We ran MACE-MPA-0 (machine-learned potential) on HfMoW2O10 in Cm and found that its volume per atom is 14.6 A^3/atom.
We ran DFT-LDA on CdHg2Zn2S5 in R3m (remark: doubtful: it includes the strain energy of another functional's geometry) and found that its ΔE_f is -0.66 eV per atom.
We ran rVV10 on TaNbVWTe₈ in Cm, monoclinic (+1.5% equibiaxial strain in (100)) and found that its calculated energy band gap is 0.00 eV.
We ran r2SCAN+D3(BJ)-ATM on C₁₆H₆F₄N₂O₂ in P2₁/c, monoclinic (at p = 4 GPa) (remark: doubtful) and found that its hole effective mass (harmonic mean over directions) is 3.059 m₀.
When lithium niobite in P6₃/mmc, hexagonal is calculated with DFT (PBEsol), the volume per atom is 9.4 A^3/atom. Experiment gives it a volume of 9.66 Å³/atom (diffraction).
When gallium monoselenide in Pnnm, orthorhombic is calculated with DFT-LDA, the volume per atom is 22.2 A^3/atom. In the lab, GaSe (P63/mmc) shows a volume of 24.13 Å³/atom (diffraction).
We ran r2SCAN meta-GGA on Lu3O4At in P4/mmm and found that its electron effective mass is 0.71 m₀.
When C₁₆H₁₀ZnN₄O₂ in P-1, triclinic (at p = 1 GPa) is calculated with rVV10 (remark: doubtful), the electron effective mass is 4.98 m₀.
When HfWTi₃C₅ (hafnium tungsten titanium carbide) in R3m, rhombohedral (at p = 2 GPa) is calculated with vdW-DF2, the calculated energy band gap is 0.00 eV.
We ran HSE06 hybrid DFT on a sheet of WMoS3Se (remark: without LO-TO splitting) and found that its maximum zone-center phonon frequency (no LO-TO splitting) is 461 cm⁻¹.
We ran PET-OMat-S (machine-learned potential) on NiAu2In2 in P-3m1 and found that its volume per atom is 19.9 A^3/atom.
We ran N12 on the Sr-Ag-Al-Ga compound Sr₄Ag₆AlGa in Fmm2, orthorhombic and found that its calculated energy band gap is 0.00 eV.
We ran GW (G0W0@r2SCAN) on silver hexachlororhenate(IV) in Fm-3m, cubic and found that its onset energy of strong light absorption (abs. coeff. 10/μm) is 4.062 eV, its reflectance R at λ = 589 nm is 12.73 %, its n at 589 nm is 2.109, its absorption index k at 589 nm is 0.000, its n at 193 nm is 2.285 and its absorption index k at 193 nm is 0.444.
We ran optPBE-vdW on lanthanum orthovanadate in I4₁/a, tetragonal and found that its calculated energy band gap is 3.01 eV. As measured, LaVO4 (P21/c) has an optical gap of 3.4 eV (roughly, from a Tauc plot that assumes an indirect gap, at room temperature, by diffuse reflectance, on a polycrystal).
We ran DFT (PBEsol) on the Co-Cu compound Co₅Cu in P2/m, monoclinic (-3% equibiaxial strain in (010)) and found that its distance from Co to its farthest first-shell neighbor is 2.514 Å and its lattice strain perpendicular to the (010) planes is 2.502 %.
We ran PET-MAD-S 1.6 (machine-learned potential) on YPo in P6₃/mmc, hexagonal and found that its lowest Γ-point phonon frequency excluding acoustic modes (imaginary reported as negative) is 75.47 cm⁻¹.